DFT results

N on the O site in alpha-B₆O (dopant: N, 12.5%) was studied in r2SCAN, where its total spin magnetic moment of the cell equals 0.999 μ_B and its largest on-site spin moment equals 0.413 μ_B.

Hf on the Zr site in ZrMo₂ (space group No. 141) (1-in-8 doping, with -0.8% equibiaxial strain parallel to (001)) was studied in PBEsol, where its a-axis length equals 5.282 Å, its length of lattice vector c equals 7.593 Å, its mean distance between the dopant and its 16 nearest neighbours equals 3.144 Å and its lattice volume change on a per-atom basis equals -0.145 %.

Within PBE+D3(BJ), a nanosheet of MoReS₄ (space group No. 6) (2 ML) (remark: doubtful: the k-mesh, or the interpolation on it, may be too coarse) is found to have a near-Fermi-level density of states (DOS, window half-width ≈ 0.2 eV) of 0.486 states/eV per atom.

CaAg (space group No. 63) was studied in LDA, where its near-Fermi-level density of states (DOS, window half-width ≈ 0.2 eV) equals 0.555 states/eV per atom and its average vF equals 5.356 10⁵ m/s.

Within r2SCAN, O substituting for N (site 2 of 3) in Sc4AlN5 (space group Immm) (20% O) is found to have an a-axis length of 3.111 Å, a lattice constant b of 4.406 Å, a length of lattice vector c of 15.70 Å, a mean distance between the dopant and its 6 nearest neighbours of 2.258 Å and a lattice volume change on a per-atom basis of -0.443 %.

Within PBE, a neutral Si vacancy in Ge2SiN4 (space group I-42d) (28-atom cell) is found to have a mean outward relaxation of the nearest neighbours around the defect of 0.079 Å and a maximum host-atom displacement Δr_max of 0.135 Å.

The (11-20) surface of Ga2AlSb3 (space group P3m1) (6.6 Å film) was studied in PBE, where its ionisation energy equals 4.70 eV.

Within revTPSS, a neutral vacant N site (site 7 of 16) in Si₉Ge₃N₁₆ (space group No. 1) (28 atoms per supercell) is found to have a total spin magnetic moment of the cell of 1 μ_B and a largest on-site spin moment of 0.244 μ_B.

tetragonal YOF was studied in PET-OMat-S (machine-learned potential), where its cell volume per atom equals 13.6 Å^3/atom. In experiments on YOF (R-3m), the volume is 13.10 Å³/atom (diffraction).

Within r2SCAN, the (110) face of fluorite-type CoSi₂ (film 7.5 angstroms in thickness) is found to have a workfunction of 5.04 eV. In the lab, CoSi2 (Fm-3m) shows a work function of 4.4 eV (approximate mid-value of reported values).

A film, in (100) orientation, of Ba₂PdO₃ (approximately 10 Å thick) was studied in PBEsol, where its workfunction equals 2.51 eV.

Ca₂Mg₂CdO₅ (space group No. 71) was studied in MACE-MPA-0 (machine-learned potential), where its K0 equals 123 GPa.

HfGeSi₂O₈ (space group No. 25) was studied in HSE06@PBE, where its calculated largest energy gap near the Fermi level equals 4.717 eV and its calculated energy of the lowest unoccupied state relative to the highest occupied state equals 4.717 eV.

Within PBEsol, the (11-20) face of Ge₂TeSe (space group No. 160) (film 4.0 angstroms in thickness) is found to have an electron affinity χ of 4.04 eV.

Within WC, the (010) surface of Pt2Si (space group Pnma) (5.5 Å film) is found to have a workfunction of 4.97 eV. In experiments on Pt2Si (I4/mmm), the work function is 5.6 eV.

The (100) face of CuBiOTe (space group No. 129) (film 4.0 angstroms in thickness) was studied in PBE+rVV10L, where its workfunction equals 3.66 eV.